[MACE-MPA-0 (machine-learned potential)] Fe₅Co₆In (Immm, No. 71): V/N = 12.2 Å^3/atom
[PBEsol+DMFT] Ca2Ru2Zn (Immm): calculated E_gap = 0.00 eV
[r²SCAN] SrNiFeF7 (C2): magnetic moment per atom = 0.00 μ_B/atom
[HSE06+D3(BJ)] C₁₀H₉NO₂ (P2₁, No. 4): calculated E_gap = 3.88 eV
[HSE06] ordered CoPSe₀.₇₅S₀.₂₅ (R3, No. 146), under biaxial strain of +2% in the (11-20) plane: V/N = 14.4 Å^3/atom
[r²SCAN] CaGeTe₂ (P4/mmm, No. 123): second-order elastic constant C33 = 103.0 GPa, second-order elastic constant C44 = 17.25 GPa, Hill-averaged Poisson ratio = 0.236, longitudinal sound speed in the polycrystalline material = 4.034 km/s, aggregate shear-wave velocity V_S = 2.372 km/s, θ_D^el = 251.9 K
[PBEsol] SnBi₃O₇ (C222₁, No. 20): calculated E_gap = 0.00 eV
[r2SCAN-L] Mg2Hg4SSe5 (P3m1), -1% biaxial strain in the (0001) plane: energy relative to the unstrained structure = 1.285 meV atom⁻¹, direction-averaged in-plane stress σ_ip (positive for tension) = -0.723 GPa
[MACE-MPA-0 (machine-learned potential)] Ba₂Al₂O₅ (P4/mmm, No. 123) (remark: without LO-TO splitting): highest phonon wavenumber at q = 0 (without LO–TO splitting) = 759 1/cm
[PBEsol] stannite Cu₂ZnGeSe₄, at 1 GPa: V/N = 21.2 Å^3/atom; vs expt.: Cu2ZnGeSe4 (I-42m) at ambient pressure: volume 21.73 Å³/atom (diffraction)
[r2SCAN+SOC] ZnLa₅S₈ (I-4, No. 82): enthalpy of formation = -2.21 eV/atom
[HSE06] LiCrO₂ (C2/m, No. 12): highest spin moment of any atom = 2.818 μB; vs expt.: LiCrO2 (R-3m): ordered moment 2.68 μB (for Cr, neutron diffraction)
[PET-OMAD-S (machine-learned potential)] Zr₃PdSi₃ (C2/m, No. 12), under biaxial strain of +3% in the (001) plane: energy relative to the unstrained structure = 23.01 meV atom⁻¹, direction-averaged in-plane stress σ_ip (positive for tension) = 7.031 GPa
[r²SCAN] AuGe₄ (Ccce, No. 68), +2.4% equibiaxial strain in (010), other strain components zero: mean nearest-neighbour distance = 2.666 Å, shortest bond length from Ge to its first coordination sphere = 2.654 Å, longest Ge bond length in the first coordination shell = 2.760 Å
[r2SCAN+D3(BJ)] Fr₂AsOF₅ (I4mm, No. 107), at 4.5 GPa: reciprocal of the direction-averaged inverse hole effective mass = 1.757 m_e
[HSE06] ordered Ba₀.₇₅Sr₀.₂₅NiO₂ (Imm2, No. 44), under uniaxial strain of -0.5% in the [001] direction: calculated minimum direct band gap = 2.970 eV